Calculated properties

As measured, SnP2S6 (R3) has a band gap of 2.3 eV (layered rhombohedral R3, single crystal, UV-Vis-NIR transmission).
Q: What does HSE06+D3 give for SnP2S6 [#146]?
A: The calculated band gap is 2.30 eV.